First-principles data

Calculations on Sr5PbSe6 (C2/m) with r2SCAN+rVV10 yield a calculated min. direct gap of 3.08 eV and a calculated electronic band gap Eg with SOC included of 2.79 eV.
Calculations on Np(BH4)4 (P42/nmc) with hybrid DFT (HSE06) yield a calculated min. direct gap of 3.86 eV.
With r2SCAN+U, we obtain for CsPu2Br6 (P-31m) a calculated min. direct gap of 0.24 eV and a calculated electronic band gap Eg with SOC included of 0.23 eV.
With hybrid DFT (HSE06), we obtain for Cs2SrPuO4 (P2/m) a calculated min. direct gap of 3.06 eV.
Calculations on BiNiSc2O6 (R3) with r2SCAN+U yield a calculated min. direct gap of 0.51 eV and a calculated electronic band gap Eg with SOC included of 0.41 eV.
Calculations on SrSc2Te4 (Pnma) with hybrid DFT (HSE06) yield a calculated min. direct gap of 1.08 eV, a calculated electronic band gap Eg with SOC included of 0.84 eV and a calculated direct band gap with SOC of 0.84 eV.
With hybrid DFT (HSE06), we obtain for BaSrCr2O8 (R-3) a calculated min. direct gap of 4.61 eV and a calculated electronic band gap Eg with SOC included of 4.58 eV.
Calculations on Na2CoTiF8 (Cmmm) with hybrid DFT (HSE06) yield a calculated min. direct gap of 3.33 eV.
With hybrid DFT (HSE06), we obtain for K2CaYbSb2 (P-4m2) a calculated min. direct gap of 1.90 eV, a calculated electronic band gap Eg with SOC included of 1.29 eV and a calculated direct band gap with SOC of 1.29 eV.
Calculations on MoO(P2O7) (P21/c) with DFT (r2SCAN) yield a calculated min. direct gap of 2.11 eV.
Calculations on AgGa5S8 (P-42m) with GW (G0W0@r2SCAN) yield a calculated min. direct gap of 2.95 eV, a Z(VBM) of 0.77, a quasiparticle weight at the conduction band minimum of 0.80, a calculated electronic band gap Eg with SOC included of 2.70 eV and a calculated direct band gap with SOC of 2.94 eV.
Calculations on K2YGaBr6 (R3) with r2SCAN+rVV10 yield a calculated min. direct gap of 3.54 eV.
Calculations on Sr2CdI6 (P-31m) with hybrid DFT (HSE06) yield a calculated min. direct gap of 3.41 eV, a calculated electronic band gap Eg with SOC included of 3.13 eV and a calculated direct band gap with SOC of 3.13 eV.
With r2SCAN+U+rVV10, we obtain for Rb3Mo2Br9 (P63/mmc) a calculated min. direct gap of 3.01 eV.
With hybrid DFT (HSE06), we obtain for Sr2FeN2 (P-1) a calculated min. direct gap of 1.48 eV.
Calculations on RbCuPaTe3 (Cmcm) with hybrid DFT (HSE06) yield a calculated min. direct gap of 1.89 eV.
With hybrid DFT (HSE06), we obtain for Ba3Y2MoO9 (Immm) a calculated min. direct gap of 2.78 eV and a calculated electronic band gap Eg with SOC included of 2.76 eV.
With hybrid DFT (HSE06), we obtain for RbHfSe2F (P21/m) a calculated min. direct gap of 2.15 eV, a calculated electronic band gap Eg with SOC included of 2.06 eV and a calculated direct band gap with SOC of 2.06 eV.
With DFT (r2SCAN), we obtain for K2Pt(NO2)3Cl3 (P21/m) a calculated min. direct gap of 3.13 eV and a calculated electronic band gap Eg with SOC included of 3.07 eV.
Calculations on ZnInAlTe2Se2 (C2) with r2SCAN+rVV10 yield a calculated min. direct gap of 1.49 eV and a calculated electronic band gap Eg with SOC included of 1.37 eV.
With hybrid DFT (HSE06), we obtain for CuCoBr4 (I-4) a calculated min. direct gap of 1.93 eV.
Calculations on ordered PbSe0.2S0.8 (I4/mmm) with hybrid DFT (HSE06) yield a calculated min. direct gap of 0.73 eV, a calculated electronic band gap Eg with SOC included of 0.23 eV and a calculated direct band gap with SOC of 0.23 eV.
With hybrid DFT (HSE06), we obtain for CdUTiO6 (P-31c) a calculated min. direct gap of 3.84 eV, a calculated electronic band gap Eg with SOC included of 3.54 eV and a calculated direct band gap with SOC of 3.62 eV.
Calculations on AlCr2VS6 (R3) with DFT (r2SCAN) yield a calculated min. direct gap of 0.70 eV.
Calculations on Ag2FeSnSe4 (Pmn21) with hybrid DFT (HSE06) yield a calculated min. direct gap of 0.95 eV.
Calculations on Ba4Cu2Sc2O9 (Fmmm) with hybrid DFT (HSE06) yield a calculated min. direct gap of 2.38 eV.
With hybrid DFT (HSE06), we obtain for AcNb6Cl18 (R-3) a calculated min. direct gap of 1.43 eV and a calculated electronic band gap Eg with SOC included of 0.67 eV.
With hybrid DFT (HSE06), we obtain for KLiIBr (P3m1) a calculated min. direct gap of 5.40 eV, a calculated electronic band gap Eg with SOC included of 5.10 eV and a calculated direct band gap with SOC of 5.10 eV.
With hybrid DFT (HSE06), we obtain for K2Tb2US6 (C2/m) (remark: 4f levels left out) a calculated min. direct gap of 2.81 eV.
Calculations on PaOI (C2/m) with hybrid DFT (HSE06) yield a calculated min. direct gap of 0.95 eV.
Experiment gives Na3Bi (6-layer polytype, P63/mmc) a band gap of 0.07 eV (film, 4 layers, 4.5 K, scanning tunnelling spectroscopy). Experiment gives Na3Bi (monolayer (single triple layer), (001) oriented, P63/mmc) a band gap of 0.44 eV (monolayer, film, 5 K, scanning tunnelling spectroscopy). With hybrid DFT (HSE06), we obtain for cubic Na3Bi a calculated min. direct gap of 0.18 eV and a calculated electronic band gap Eg with SOC included of 0.00 eV.
Calculations on C12H12CdN4O5S (P-1) with hybrid DFT (HSE06) yield a calculated min. direct gap of 3.81 eV and a calculated electronic band gap Eg with SOC included of 3.81 eV.